Crystal; Symmetry; System; Functional; Remark; Result; experiment
Mg3Zn5S7Se; P3m1; -; PET-MAD-S 1.6 (machine-learned potential); -; "lowest zone-center optical phonon frequency (negative if imaginary) 26.98 cm⁻¹; average lattice thermal conductivity at 300 K 12.53 W m-1 K-1; κ_L (⊥ c, 300 K) 14.88 W m-1 K-1; κ_ph ∥ c at 300 K 7.845 W m-1 K-1; mean κ_lat of the monoisotopic crystal at T = 300 K 13.06 W m-1 K-1"; -
CuIn2AsTe2; I-4m2; -; DFT-r2SCAN; -; ΔE_f -0.37 eV per atom; -
TiSe2; P2_1/c; -; SCAN; doubtful: it includes the strain energy of another functional's geometry; ΔE_f -1.07 eV per atom; -
Sr2Cu2PAs; P-6m2; -; HSE12+SOC; -; volume per atom 21.7 Å^3/atom; -
Ga2O3; P6_3/mmc; -; DFT-PBEsol; -; calculated band-gap energy 2.09 eV; Ga2O3 (β, monoclinic): band gap 4.6 eV (direct, approximate)
ordered AgSn0.5Ge0.5Cl3; R3; -; DFT-PBEsol; -; static relative permittivity 14.6; -
Ti5Si; R32; -; r2SCAN+rVV10; -; electronic density of states near the Fermi level (within about 0.2 eV) 0.796 states/eV per atom; -
wurtzite MgTe; -; +3% shear strain between [11-20] and [0001]; PET-OMat-S (machine-learned potential); -; "average lattice thermal conductivity at 300 K 11.19 W m-1 K-1; κ_L (⊥ c, 300 K) 10.75 W m-1 K-1; κ_ph ∥ c at 300 K 12.08 W m-1 K-1; mean κ_lat of the monoisotopic crystal at T = 300 K 11.63 W m-1 K-1"; -
ordered Cs0.5Rb0.5HS; Pm; +1.5% biaxial strain in the (100) plane; DFT-r2SCAN; "doubtful: the differences between the cells may be largely numerical noise or rounding; without LO-TO splitting"; top zone-centre optical mode 2661 cm⁻¹; -
Ba4CoCuO6; C2/m; -; DFT-HSE06; -; ΔE_f -2.13 eV per atom; -
TiSTe; P-3m1; -; r2SCAN+rVV10; without LO-TO splitting; top zone-centre optical mode 358 cm⁻¹; -
corundum-type V2O3; R-3c; -1.2% biaxial strain in the (10-10) plane; DFT-HSE06; -; volume per atom 10.0 Å^3/atom; unstrained V2O3 (R-3c): volume 9.91 Å³/atom (diffraction)
wurtzite SiC; -; +4.5% shear strain between [1-100] and [0001]; DFT-HSE06; -; calculated band-gap energy 3.12 eV; unstrained SiC (2H, P63mc): band gap 3.2 eV
Ba5AsP7; Cm; on the lattice of Ca5AsP7; DFT-r2SCAN; doubtful; "relative permittivity ε_r (electronic contribution, averaged over directions) 12.51; isotropically averaged refractive index n(λ → ∞) 3.538"; -
V6C3N; R3; -; optB88-vdW; -; electronic density of states near the Fermi level (within about 0.2 eV) 0.672 states/eV per atom; -
Rb2In2PbSn; P4mm; -; HISS; -; volume per atom 36.6 Å^3/atom; -
InGa5B2Sb8; R3m; -3% uniaxial strain along [11-20]; DFT-HSE06; -; volume per atom 26.4 Å^3/atom; -
LiSr2CuO4; P4/mmm; -; DFT-HSE06; -; Debye temperature (elastic) 465.4 K; -
ordered Hg0.25Cd0.75S0.25Te0.75; R3m; -; r2SCAN+D4; -; volume per atom 32.3 Å^3/atom; -
K3ClI2; P-3m1; -; TM; -; ΔE_f -1.81 eV per atom; -
HfMoGe; Pnma; -; r2SCAN+D3(BJ); -; calculated band-gap energy 0.00 eV; -
KBrF2; P6_3/mmc; -; DFT-HSE06; -; CBM effective mass 0.93 m_0; -
CuC2N3; Cmcm; -1% biaxial strain in the (001) plane; rVV10; -; "strain energy per atom 0.266 meV per atom; average in-plane normal stress (+ tensile, − compressive) -0.325 GPa"; -
Sr3OS2; P-3m1; -; DD-r2SCANH; -; calculated direct band gap 4.677 eV; -